Simulation summary

ScAlN₂ in P3m1 (uniaxially strained by +0.75% along [0001]) was studied in HSE06, where its theoretical lowest direct bandgap equals 4.460 eV. Na₆SiS in P-6m2 was studied in PBEsol, where its DOS near EF (about ±0.2 eV) equals 0.268 states/eV per atom. stumpflite (PtSb) was studied in PBE, where its volume equals 21.4 A^3/atom. Experimentally, PtSb (P63/mmc) has a volume of 20.10 Å³/atom (diffraction). LiMn4Co3O12 in Im-3 was studied in PBE+U, where its volume equals 9.9 A^3/atom. TiNiSi₂ in P4/mmm (+2.4% strain along [001], no Poisson relaxation) was studied in rSCAN, where its theoretical energy gap equals 0.00 eV. WMoS3Te in P3m1 (-1.5% biaxial strain in the (0001) plane) was studied in GW (G₀W₀@LDA), where its theoretical energy gap equals 1.01 eV. Ti2Fe4SnC in P4/mmm (-3.6% biaxial strain in the (100) plane, other dimensions held) was studied in PBE, where its theoretical energy gap equals 0.00 eV. Within LDA, a nanosheet of Bi₂Te₂Se (under an in-plane biaxial strain of +0.8%) is found to have an E(ε) − E(0) of 0.728 meV atom⁻¹ and a mean in-plane stress (σxx + σyy)/2 (negative in compression) of 0.633 N/m. PbHfO2S in P4/mmm was studied in PBEsol, where its CBM effective mass equals 0.17 m_e. Li₂CdGeO₄ in C2/m was studied in HSE06@PBE, where its theoretical lowest direct bandgap equals 3.811 eV. La2RuAlO6 in P4/mmm (at 2.5 GPa) was studied in PBE, where its DOS near EF (about ±0.2 eV) equals 0.353 states/eV per atom. Within PBEsol, AuMn in P4/nmm (remark: not the ground state) is found to have a volume of 15.4 A^3/atom. A nanosheet of TiS₂ was studied in PBE (remark: doubtful: the gap is so narrow that the bands may be crossed or inverted), where its theoretical energy gap equals 0.07 eV. CoAgSn₂ in Pmn2₁ was studied in PBEsol, where its DOS near EF (about ±0.2 eV) equals 0.584 states/eV per atom. Within GW (G₀W₀@PBE), InGaN₂ in Cm (+5.4% [100]/[010] shear strain) is found to have a theoretical energy gap of 0.93 eV. In the lab, In0.5Ga0.5N (alloy, wurtzite, P63mc) shows a band gap of 1.75 eV (film, 295 K, optical absorption). Within EAM (force field), CoCu₃Al₅ in P2/m (remark: without LO-TO splitting) is found to have a highest-frequency Γ mode without LO–TO splitting of 334 cm^-1. MgZnGe₂O₆ in R3 was studied in PBEsol, where its a-axis lattice constant equals 4.976 Å, its unit cell dimension c equals 13.84 Å, its mass per unit volume equals 5.554 g/cc, its mean nearest-neighbour (NN) spacing equals 1.909 Å, its smallest first-neighbour distance of germanium equals 1.874 Å and its distance from Ge to its farthest first-shell neighbor equals 1.965 Å. Within rev-vdW-DF2, MnS2 in Pnnm (remark: not the ground state) is found to have a total magnetic moment per atom of 0.31 Bohr magnetons per atom. Within PBEsol, a nanosheet of GeBiInTe₄ (remark: doubtful) is found to have an electron affinity of 4.19 eV. Within MACE-MPA-0 (machine-learned potential), stishovite (SiO₂) is found to have an energy difference ΔE with respect to the C2 phase of 166.5 meV atom⁻¹. Fe₂PtPdNi₄ in Pmmm was studied in EAM (force field), where its volume equals 11.9 A^3/atom. Within PBEsol, Al3AsSb2 in P3m1 (+3% shear strain between [0001] and [1-100]) is found to have a mean nearest-neighbour (NN) spacing of 2.558 Å, a smallest first-neighbour distance of arsenic of 2.468 Å and a distance from As to its farthest first-shell neighbor of 2.560 Å. InAl₃N₄ in Cm (uniaxially strained by -0.5% along [001]) was studied in PET-OMAD-S (machine-learned potential), where its volume equals 11.6 A^3/atom. MnPtAs in P-62m (no spin) was studied in PBE, where its volume equals 14.9 A^3/atom. Within PBE+D3(BJ), VW₂MoS₈ in P-6m2 (lattice parameters set to NbW₂MoS₈ values) is found to have a theoretical energy gap of 0.00 eV. RbCuAlN₂ in P-4m2 (+1% equibiaxial strain in (001), other strain components zero) was studied in PBE (remark: doubtful), where its mean in-plane normal stress in the tension-positive convention equals 1.260 GPa. Within LAK, TaNb2CN2 in Immm is found to have a theoretical energy gap of 0.00 eV. Within LDA, TiInP₂ in P4/mmm (lattice parameters set to ScInP₂ values) is found to have a total magnetic moment per atom of 0.00 Bohr magnetons per atom. Within vdW-DF2, In2AlAs3 in P3m1 is found to have a B0 of 42 GPa. Within MACE-MPA-0 (machine-learned potential), AgCu4NiSn2 in Pm is found to have a minimum optical phonon frequency ω_min at the Γ point (imaginary modes negative) of 76.91 cm^-1. cubic Cs3Sb in Fm-3m (+0.8% biaxial strain in the (110) plane) was studied in PBE+D3(BJ), where its volume equals 49.3 A^3/atom. Al8P7As in Pmm2 (+1% uniaxial strain along [010]) was studied in PBE (remark: doubtful), where its CBM effective mass equals 0.34 m_e.